Calculated properties

Crystal & Symmetry & Theory & Remark & Result & observed \\
\hline
tetragonal Ta3W2 & I4/mmm, No. 139 & r²SCAN & - & elongation of the equilibrium crystal shape 1; ECS flatness 1.081; Wulff-shape surface energy Σγ_hkl A_hkl/ΣA_hkl 3.02 J/m²; formation energy of a 5-nanometer particle 0.322 eV/atom; ECS sphericity 0.95 & - \\
Er2Sn2O7 pyrochlore & - & HSE & 4f levels left out & calculated minimum direct band gap 4.57 eV; calculated Eg^SOC 4.56 eV & - \\
orthorhombic Ti5Mo3 & Pmm2, No. 25 & r²SCAN & - & net magnetization 0.00 μB per atom & - \\
Dion–Jacobson layered perovskite CsBa2Nb3O10 & - & r²SCAN & - & average volume per atom 15.6 Å³ per atom & volume = 15.40 Å³/atom (diffraction) \\
orthorhombic LaNi3B & Imma, No. 74 & r2SCAN+rVV10 & - & formation energy per atom -0.43 eV/atom & - \\
Ca3SnSe4 & P4/mmm & HSE06 with spin-orbit coupling where it matters, at 300 K & - & density of states effective mass of holes calculated with the HSE06 hybrid functional 0.60 m_e & - \\
hexagonal SrMg6In4 & P-6m2, No. 187 & r2SCAN+rVV10 & - & density ρ 4.17 g cm⁻³; E_compound − E_competing phases 22 meV per atom; cohesive energy Ec 2.36 eV/atom; DOS at EF 0.30 per eV per atom & - \\
monoclinic ZnRu15C64O64 & C2/m, No. 12 & HSE & - & calculated bandgap 2.80 eV & - \\